Computed values

WC run on CuAu I, under an applied pressure of 3 GPa (remark: doubtful) finished: Fermi-surface average of vF = 10.80 10⁵ m/s
DFT (PBEsol) run on Fe2Cs4S5 (Cm) (remark: not the ground state) finished: total magnetic moment per atom = 0.71 Bohr magnetons per atom
DFT (PBEsol) run on PbFCl-type CaFCl, under an applied pressure of 10 GPa finished: lattice constant a = 3.709 angstrom, lattice parameter c = 6.446 angstrom, calculated density = 3.541 g/cc, mean NN distance = 2.450 angstrom, distance from calcium to the closest atom in its first coordination shell = 2.272 angstrom, longest Ca–neighbour distance in the first coordination sphere = 2.272 angstrom; vs measured: CaFCl (P4/nmm) at ambient pressure: a = 3.89, c = 6.81 Å (X-ray diffraction)
rSCAN run on PbSi7C8 (R3m) (remark: doubtful: it includes the strain energy of another functional's geometry) finished: formation energy from the elements = 0.01 eV atom⁻¹
DFT (PBE) run on GaInS2 (I222) finished: formation energy from the elements = -0.46 eV atom⁻¹
DFT (PBEsol) run on CdNa6Br8 (Fm-3m) finished: V/N = 27.6 A^3/atom
DFT (r2SCAN) run on Nb2Fe2O7 (Ima2) finished: total magnetic moment per atom = 0.00 Bohr magnetons per atom
PBE+D4 run on Ca4SbB3O10 (Cm) (remark: doubtful) finished: hole effective mass mh* harmonically averaged over directions = 6.512 m_0
DFT (PBE) run on PbCr2GeI2, 2D sheet finished: calculated band gap = 0.00 eV
DFT (PBEsol) run on BiIn3O6 (R3) finished: effective mass of electrons = 0.79 m_0
DFT (PBEsol) run on Zn5Co5CdCa (P3m1) finished: total magnetic moment per atom = 0.52 Bohr magnetons per atom
non-SCC DFTB (tight binding) run on SiO2 (C2) finished: V/N = 16.2 A^3/atom; vs measured: SiO2 (P3221): volume 12.56 Å³/atom (diffraction)